At the DFT-HSE06 level, CdAc2O4 [I4/mmm] shows a computed E_gap of 2.0 eV. At the DFT-HSE06 level, CsRb2PF6 [R3] shows a computed E_gap of 6.0 eV. According to DD-r2SCANH+SOC, Ba4Hf3O10 [I4/mmm] (applied [100]–[001] shear of +1.5%) has a computed E_gap of 6.2 eV. According to r2SCAN+D3(BJ)+SOC, Zr3S3Se2Te [P3m1] (-0.8% (0001) biaxial strain) has a computed E_gap of 0.0 eV. When NiC2N2S2 (C2/m) is measured, the band gap is 2.5 eV (powder, diffuse reflectance). According to DFT-HSE06, NiC2N2S2 [P-1] has a computed E_gap of 2.9 eV. According to DFT (LDA), Ba2Zn2AsSbF2 [P4mm] (uniaxially strained by -1% along [100]) has a computed E_gap of 0.0 eV. At the DFT-r2SCAN level, strontium hexafluorotitanate [R-3] shows a computed E_gap of 5.5 eV. At the optB88-vdW level, TiTaNbIr [F-43m] shows a computed E_gap of 0.0 eV. According to DFT-HSE06, LaPd2Au [R-3m] has a computed E_gap of 0.0 eV. At the DFT-HSE06 level, Zr3Sc3Ru2Pt4 [I4/mmm] shows a computed E_gap of 0.0 eV. According to r2SCAN+SOC, epsilon-tetramanganese nitride (uniaxially strained by +0.5% along [001]) has a computed E_gap of 0.0 eV. According to HISS, La2PtSn3 [Imm2] has a computed E_gap of 0.0 eV.